Computed values

PBEsol run on Hf5Al2N3 [R-3m], +1% uniaxial strain along [11-20] finished: cell volume per atom = 14.7 Å^3/atom
PBEsol run on CHf₂N₃Zr₂ [#156], pressure: 4.5 GPa finished: cell volume per atom = 11.6 Å^3/atom
SevenNet-l3i5 (machine-learned potential) run on Ge₃NiPt₅ [#38], pressure: 9 GPa finished: cell volume per atom = 14.6 Å^3/atom
rev-vdW-DF2 run on Br₃ClV [#31], pressure: 0.5 GPa finished: cell volume per atom = 30.4 Å^3/atom
r2SCAN+D3(BJ) run on C₄H₆Cl₁₀Ge₄ [#2], uniaxial strain ∥ [010]: -1% finished: cell volume per atom = 19.3 Å^3/atom
LDA run on GaIn₇Sb₈ [#115], uniaxial strain ∥ [110]: -1.6% finished: cell volume per atom = 32.9 Å^3/atom
PBEsol run on Co₅Mo [#65] finished: cell volume per atom = 10.9 Å^3/atom
PBEsol run on NiGe2 [C2/m] finished: cell volume per atom = 14.8 Å^3/atom
PET-OMat-S (machine-learned potential) run on AlB2-type vanadium diboride [#191], -1.6% biaxial strain parallel to (0001) finished: cell volume per atom = 7.7 Å^3/atom; vs observed: unstrained VB2 (P6/mmm): volume 7.93 Å³/atom (295 K, diffraction)
HSE06 run on Ge₃Y [#63], pressure: 2 GPa finished: cell volume per atom = 20.0 Å^3/atom
HSE06+D3 run on C₆H₁₀Cl₄N₄Pt [#2], pressure: 1.5 GPa finished: cell volume per atom = 11.6 Å^3/atom; vs observed: C6H10Cl4N4Pt (P-1) at ambient pressure: volume 12.15 Å³/atom (293 K, diffraction)
PBEsol run on Ge₆Si₅Sn [#21] finished: cell volume per atom = 22.5 Å^3/atom
PBEsol run on GeO₄Si [#109] finished: cell volume per atom = 8.6 Å^3/atom
r2SCAN-L run on IrPd [#141] finished: cell volume per atom = 14.8 Å^3/atom
r2SCAN run on CuOSc₃ [#63], uniaxial strain ∥ [100]: -1% finished: cell volume per atom = 16.1 Å^3/atom
PBEsol run on SSe₂Sn₄Te [#123] finished: cell volume per atom = 26.9 Å^3/atom
PET-OMAD-S (machine-learned potential) run on AgN₄NaTa₂ [#5], ordered C2 structure finished: cell volume per atom = 14.8 Å^3/atom
r2SCAN run on Fr2CuCl5 [P4/mmm], +0.75% biaxial strain in the (001) plane finished: cell volume per atom = 34.7 Å^3/atom
HISS run on Hf₅Se₃Zr [#146] finished: cell volume per atom = 21.0 Å^3/atom
r2SCAN+rVV10 run on Tl2MnSiSe4 [I-42m] finished: cell volume per atom = 25.9 Å^3/atom
r2SCAN+D3(BJ) run on carbon disulfide [#64], +3% biaxial strain parallel to (010) finished: cell volume per atom = 26.5 Å^3/atom
PBEsol run on AgCrPd₂ [#123], pressure: 16 GPa finished: cell volume per atom = 13.7 Å^3/atom
HSE06 run on NiGa4 [P3121] finished: cell volume per atom = 16.1 Å^3/atom
PET-OMAD-S (machine-learned potential) run on NbTa₆W₅ [#71], -1.5% biaxial strain parallel to (001) finished: cell volume per atom = 16.5 Å^3/atom
CHGNet 0.3.0 (machine-learned potential) run on CaCuO₂ [#11], pressure: 2 GPa finished: cell volume per atom = 12.6 Å^3/atom
rVV10 run on C13H10N4Te5 [C2], +1.5% biaxial strain in the (010) plane finished: cell volume per atom = 15.1 Å^3/atom
PBEsol run on KTcCl6 [R-3m] finished: cell volume per atom = 25.1 Å^3/atom
r2SCAN run on In₆O₁₂W [#148], +2.4% biaxial strain parallel to (101̄0) finished: cell volume per atom = 12.7 Å^3/atom; vs observed: unstrained In6O12W (R-3): volume 12.19 Å³/atom (diffraction)
PBEsol run on Ge₄Mn₆SiSn [#191] finished: cell volume per atom = 14.9 Å^3/atom
r2SCAN+D3(BJ) run on monochlorosilane [#36], pressure: 1 GPa finished: cell volume per atom = 14.2 Å^3/atom
PET-OMAD-S+D3(BJ) (machine-learned potential) run on Cd₃Te₈Zn₅ [#160] finished: cell volume per atom = 29.1 Å^3/atom
PBEsol run on Mo₂Ti₂V [#166] finished: cell volume per atom = 15.0 Å^3/atom